DFT results

Compound & Space group & Case & Method & Volume [Å³ per atom] & lab value \\
\hline
monoclinic BBiS4Sr & C2/m, no. 12 & - & PBEsol & 22.2 & - \\
monoclinic CaPb2SnTe4 & P2/m, no. 10 & uniaxial strain ε = +2.4% along [001] & HSE06 & 33.9 & - \\
CsLiZrBr4Cl2 & C2 & - & PET-MAD-S 1.6 (machine-learned potential) & 35.6 & - \\
orthorhombic Ag3Au2La4Zn3 & Fmm2, no. 42 & - & SCAN+rVV10 & 23.2 & - \\
tetragonal GaHg3Sr & I4mm, no. 107 & uniaxial strain ε = +0.75% along [100] & HSEsol & 24.5 & - \\
trigonal ordered Ta1.5Nb0.5TiC3 & P3m1, no. 156 & - & HISS & 10.6 & - \\
antifluorite lithium oxide & - & uniaxial strain ε = +4.5% along [111] & PET-OMat-S (machine-learned potential) & 8.5 & unstrained Li2O (Fm-3m): volume 8.19 Å³/atom (diffraction) \\
hexagonal AlAu2Ta & P63/mmc, no. 194 & - & PBEsol & 17.3 & - \\
tetragonal CuO (cupric oxide) & P42/mmc, no. 131 & - & r2SCAN & 10.7 & CuO (C2/c): volume 9.85 Å³/atom (diffraction) \\
C & Fd-3m & -1% uniaxial strain along [110] & AIREBO (force field) & 5.6 & unstrained C (Fd-3m): volume 5.67 Å³/atom (diffraction) \\
trigonal ordered Ga0.75Al0.25N & P3m1, no. 156 & +2.4% isotropic strain within the (0001) plane & PBEsol & 11.6 & - \\
rhombohedral Sc2S3 (scandium(III) sulfide) & R-3c, no. 167 & - & PET-OMAD-S (machine-learned potential) & 20.6 & - \\
VWCN & Amm2 & - & HSE06 & 9.4 & - \\
hexagonal CIn2 & P63/mmc, no. 194 & - & TM & 18.5 & - \\
GaTaO4 & F-43m & - & LDA & 24.6 & - \\
MgAgNiAl & F-43m & - & LDA & 14.1 & - \\
orthorhombic C4NbTa2Ti & Pmm2, no. 25 & - & PBEsol & 10.7 & - \\
trigonal CoMg2O3 & P-3m1, no. 164 & - & MACE-MPA-0 (machine-learned potential) & 9.9 & - \\
tetragonal ordered Ba0.25Sr0.75ClBr & I4mm, no. 107 & - & LDA & 29.6 & - \\
trigonal AgAlS2 (silver aluminum sulfide) & P3m1, no. 156 & -0.5% isotropic strain within the (10-10) plane & HSE06 & 18.3 & unstrained AgAlS2 (P3m1): volume 18.14 Å³/atom (diffraction) \\
tetragonal AlMgNi2 & P4/mmm, no. 123 & uniaxial strain ε = +2.25% along [110] & PBEsol & 12.8 & - \\
triclinic LaO12Sc2Y5 & P1, no. 1 & - & HSE06 & 14.4 & - \\
monoclinic CuMgScTe3 & P21/m, no. 11 & - & PET-OMat-S (machine-learned potential) & 25.7 & - \\
InGa2Sb3 & C2221 & - & PET-OMat-S (machine-learned potential) & 32.1 & - \\
D019 Ir3W & - & - & r2SCAN & 14.4 & volume 14.35 Å³/atom (diffraction) \\
trigonal ordered AlP0.5Sb0.5 & P3m1, no. 156 & pressurized to 2 GPa & PBEsol & 23.8 & - \\
orthorhombic CdSiSr2 & Amm2, no. 38 & - & PBEsol & 30.7 & - \\
rhombohedral N6Ta3TiV2 & R32, no. 155 & - & r2SCAN+SOC & 9.8 & - \\
tetragonal C5NbSi4 & I-4, no. 82 & - & GFN1-xTB (tight binding) & 11.8 & - \\
Cd2SnSiBi4 & I-42m & - & LDA & 34.1 & - \\
tetragonal F2O2PY & P-4m2, no. 115 & - & r2SCAN & 12.5 & - \\
Pt4P3N5 & R3 & - & MACE-MPA-0 (machine-learned potential) & 12.6 & - \\